First-principles data

Crystal & Symmetry & System & Method & Result & experiment \\
\hline
TaTiMoPd & P4mm, no. 99 & [100], [001] shear strain component = +3% & DFT (PBEsol) & theoretical electronic band gap 0.00 eV & - \\
MnSO4 (manganese sulfate) & Cmcm, no. 63 & [010], [100] shear strain component = +3% & DFT (PBEsol) & orientationally averaged effective hole mass (harmonic average) 1.242 m_0; maximum site-projected spin moment 4.520 Bohr magnetons; total energy per atom referenced to zero strain 1.017 meV atom⁻¹; shear stress component 0.898 GPa & MnSO4 (Cmcm): ordered moment 4.8 μB (for Mn, at 4.2 K, by neutron diffraction, on a polycrystal) \\
W2Re2S7Te & Pm & - & r2SCAN+D3(BJ) & formation enthalpy -0.60 eV/atom & - \\
Pb2SnZnTe4 & P4/mmm, no. 123 & pressurized to 4 GPa & DFT (PBEsol) & mean atomic volume 28.1 Å3/atom & - \\